Simulation summary

orthorhombic mercury monoxide
functional: DFT-LDA
calculated direct band gap: 1.459 eV

ScInO3 (R32), -1% biaxial strain in the (0001) plane
functional: PBE0
calculated direct band gap: 5.594 eV

tetradymite-type Bi2Se2Te
functional: HSE06@PBE
calculated direct band gap: 0.991 eV
lab value: Bi2Se2Te (alloy, R-3m): band gap 0.25 eV (ARPES at 10-80 K)

cervantite (antimony dioxide)
functional: HSEsol
calculated direct band gap: 3.108 eV
lab value: band gap 3.26 eV (powder, UV-vis absorption at room temperature)

rhombohedral As1 I1 Mg2 (R3m), +3% uniaxial strain along [11-20]
functional: GW (G0W0@PBEsol)
calculated direct band gap: 1.450 eV

orthorhombic yttrium monoaluminate (Imma), +1.5% uniaxial strain along [001]
functional: GW (G0W0@PBE)
calculated direct band gap: 6.230 eV

trigonal S1 Se3 Sn1 Zr1 (P3m1), on the lattice of SnGeSSe3
functional: PBE0
calculated direct band gap: 2.139 eV

trigonal ordered In0.75Ga0.25Se0.5S0.5 (P3m1), -3% biaxial strain in the (0001) plane, other dimensions held
functional: HSE06@PBE
calculated direct band gap: 1.748 eV